First-principles data

hybrid DFT (HSE06) run on ZrV2Mo3 in Cmmm (remark: doubtful: it includes the strain energy of another functional's geometry) finished: ΔHf = 0.0 eV per atom
DFT-PBEsol run on Ir2ZrSc in #225 finished: near-Fermi-level density of states (DOS, window half-width ≈ 0.2 eV) = 0.777 states/eV per atom, mean Fermi speed = 4.847 10⁵ m/s
DFT (LDA) run on HfCdN2 in #166 finished: ΔHf = -1.1 eV per atom
PET-MAD-S 1.6 (machine-learned potential) run on Al2ZnY3 in #123 finished: lowest zone-center optical phonon frequency (negative if imaginary) = 88.48 1/cm
DFT-PBEsol run on NaScSeTe in R3m finished: computed lowest direct bandgap = 1.265 eV
DFT (r2SCAN) run on Y3PSe2 in #164 finished: ab-plane electron-phonon resistivity at 300 K = 25.92 μΩ cm, phonon-limited resistivity along the c axis at 300 K = 24.18 μΩ cm, EPC constant λ = 0.458, electron mean free path (EMFP) at 300 K = 6.028 nm
PET-OMat-S (machine-learned potential) run on NiZnP in #129 (remark: without LO-TO splitting) finished: maximum zone-center phonon frequency (no LO-TO splitting) = 376 1/cm
hybrid DFT (HSE06) run on Zn2Cd2Se3Te in #5 finished: mean atomic volume = 27 Å³ per atom
DD-RSH-CAM run on 4H-SnS2 in P63mc, +3% biaxial strain in the (0001) plane finished: computed lowest direct bandgap = 2.303 eV [expt.: unstrained SnS2 (CdI2 type, P-3m1): smallest direct gap 2.88 eV (single crystal, forbidden direct transitions, optical absorption)]
DD-r2SCANH run on scheelite VScO4 finished: computed lowest direct bandgap = 4.378 eV [expt.: VScO4 (I41/amd): optical gap 3.49 eV (77 K, lowest band of the luminescence excitation spectrum)]
DFT (r2SCAN) run on NaAlBiH in P63mc finished: mean atomic volume = 24 Å³ per atom
DFT-PBEsol run on GaSrAs in #156 finished: ΔHf = -0.7 eV per atom
hybrid DFT (HSE06) run on CaHN in #62, at the lattice parameters of SrHN finished: computed band-gap energy = 2.9 eV
DFT (r2SCAN) run on In4LaCa in #44, -3% [100] uniaxial strain, lateral dimensions fixed finished: mean distance to the closest neighbouring atom = 3.040 angstrom, shortest bond length from Ca to its first coordination sphere = 3.378 angstrom, longest Ca–neighbour distance in the first coordination sphere = 3.454 angstrom
MACE-MPA-0 (machine-learned potential) run on Al4NbTi3 in #5 finished: bulk modulus = 130 GPa
DFT (r2SCAN) run on In3Ni2 in #164, -0.8% [11-20] uniaxial strain finished: near-Fermi-level density of states (DOS, window half-width ≈ 0.2 eV) = 0.310 states/eV per atom, strain energy = 0.399 meV per atom, applied uniaxial stress (σ > 0 for tension) = -1.008 GPa
DFT (r2SCAN) run on NaKRbAs in #216 finished: ΔHf = -0.4 eV per atom
DFT-PBEsol run on YMg2 in #139 finished: bulk modulus = 40 GPa
hybrid DFT (HSE06) run on SnAuCu in #216, at the lattice parameters of CuInSn finished: near-Fermi-level density of states (DOS, window half-width ≈ 0.2 eV) = 0.323 states/eV per atom, mean Fermi speed = 13.21 10⁵ m/s
DFT-PBEsol run on ZrTi3Cu4 in P4mm finished: bulk resistivity at room temperature = 20 μΩ cm
HSEsol run on SnCuIn in #216 finished: lowest zone-center optical phonon frequency (negative if imaginary) = 119.0 1/cm
DFT (r2SCAN) run on Ru2BaP2 in #139 finished: ΔHf = -1.1 eV per atom
DFT (r2SCAN) run on MgLuPO in #166 finished: ΔHf = -2.2 eV per atom
PET-OMAD-S (machine-learned potential) run on In2Pt in #225, +2.4% (111) biaxial strain finished: mean atomic volume = 22 Å³ per atom [expt.: unstrained In2Pt (Fm-3m): volume 21.48 Å³/atom (diffraction)]
hybrid DFT (HSE06) run on Fe10SiGe in #12 (remark: doubtful) finished: Fe5Si–Fe5Ge mixing energy (P-3m1 endmembers as reference) = 1.065 meV per atom
MACE-MPA-0 (machine-learned potential) run on PtRu in #123, +1.8% shear deformation between [100] and [001] finished: lowest zone-center optical phonon frequency (negative if imaginary) = 136.2 1/cm
DFT-PBEsol run on WTi2B2 in #127 finished: lowest zone-center optical phonon frequency (negative if imaginary) = 148.0 1/cm, ab-plane electron-phonon resistivity at 300 K = 16.60 μΩ cm, phonon-limited resistivity along the c axis at 300 K = 6.934 μΩ cm, EPC constant λ = 0.318, electron mean free path (EMFP) at 300 K = 9.241 nm
hybrid DFT (HSE06) run on PtMn in #51 (remark: not the ground state; doubtful; without LO-TO splitting) finished: maximum zone-center phonon frequency (no LO-TO splitting) = 231 1/cm
DFT (r2SCAN) run on CoRuZrSc in #216 (remark: doubtful: a missing or small moment may come from starting with too little spin, or none) finished: lowest zone-center optical phonon frequency (negative if imaginary) = 182.8 1/cm
HSE12s run on NbCo2Si2 in #139, at the lattice parameters of Co2HfSi2 finished: computed band-gap energy = 0.0 eV
DSH run on KSbSe2 in #15 finished: computed band-gap energy = 2.3 eV
vdW-DF3-opt2 run on Ir2LaGeSi in #107 finished: mean atomic volume = 18 Å³ per atom